Compound & Symmetry & Case & Functional & Remark & Result & lab value \\
\hline
TaCr2MnO8 & Cm & - & HSE03 & - & largest spin moment on one atom 2.737 μB & - \\
Ba$_3$Co$_2$O$_6$ & I4/mmm, tetragonal & - & r²SCAN & - & largest spin moment on one atom 2.750 μB & - \\
TlCrO2Cl2 & Pmm2 & spins alternating (001) planes & rVV10 & - & largest spin moment on one atom 2.522 μB; energy relative to the ferromagnetic start -0.58 meV per Cr atom & - \\
FeBr$_3$ & R-3, rhombohedral & pressurized to 2 GPa & rVV10 & - & largest spin moment on one atom 3.616 μB & FeBr3 (R-3) at ambient pressure: ordered moment = 4.9 μB (single crystal, for Fe, 4.8 K, single-crystal neutron diffraction) \\
H$_4$CuO$_2$Cl$_2$ & Pmna, orthorhombic & - & PBEsol+D3(BJ) & - & largest spin moment on one atom 0.598 μB & - \\
Ba2UCrO6 & P4/mmm & P4/mmm order with 33% unlike pairs & r²SCAN & - & largest spin moment on one atom 2.793 μB & - \\
Na$_2$IrF$_6$ & P-31m, trigonal & +0.5% equibiaxial strain in (0001) & HSE & - & largest spin moment on one atom 0.633 μB; energy relative to the unstrained cell 0.123 meV/atom; mean in-plane stress, positive in tension 0.296 GPa & - \\
C4H12Br2CuN20 & P4nc & on the lattice of C4H12Cl2CuN20 & LDA & - & largest spin moment on one atom 0.578 μB & - \\
MnAl$_2$TiO$_6$ & R3, rhombohedral & +1% equibiaxial strain in (0001) & AM05 & not the ground state & largest spin moment on one atom 4.457 μB & - \\
V2Sn3S6Se4 & P3m1 & +3% uniaxial strain along [11-20] & HSE06+D3(BJ) & - & largest spin moment on one atom 1.381 μB & - \\
LaCu2O4 & I41/a & - & HSE & - & largest spin moment on one atom 0.459 μB & - \\
KV$_2$Br$_6$ & P-31m, trigonal & magnetic moments reversed on every other (11-20) plane & GGA-PBEsol & - & largest spin moment on one atom 2.145 μB; energy relative to the ferromagnetic start 20.64 meV per V atom & - \\
Mg2NiGaO6 & R3 & - & HSE & - & largest spin moment on one atom 0.279 μB & - \\
PbMn$_2$F$_6$ & P-31m, trigonal & magnetic moments reversed on every other (11-20) plane & PBEsol0 & - & largest spin moment on one atom 4.635 μB & - \\
H4MnAs3NS6 & R3 & - & HSE & - & largest spin moment on one atom 4.554 μB & - \\
Rb3ErV2O8 & P-3m1 & -1.2% biaxial strain in the (11-20) plane & HSE & not the ground state & largest spin moment on one atom 2.957 μB & - \\